DFT results

Q: What does PBEsol give for tetragonal TlInSe2?
A: The cell volume per atom is 27.2 A^3/atom.
As measured, TlInSe2 (I4/mcm) has a volume of 27.90 Å³/atom (diffraction).

Q: What does PBE0 give for MgZn2O3 [#156]?
A: The calculated minimum direct band gap is 3.689 eV.
In experiments on MgZn2O3 (alloy, P63mc), the band gap is 3.99 eV (film, optical transmission).

Task: estimate the LDA result for cubic CdF2 (at 10 gigapascals).
Answer: electron band mass 0.38 mₑ
Experiment gives CdF2 (Fm-3m) at ambient pressure an electron mass of 0.4 m_e.

Task: estimate the PBEsol result for Ta2MoN3 [#187].
Answer: theoretical density 13.27 g/cm3, average nearest-neighbour interatomic distance 2.197 Å, lattice constant a 2.910 Å, length of lattice vector c 8.532 Å and average distance from the Mo site to its 6 nearest neighbors 2.191 Å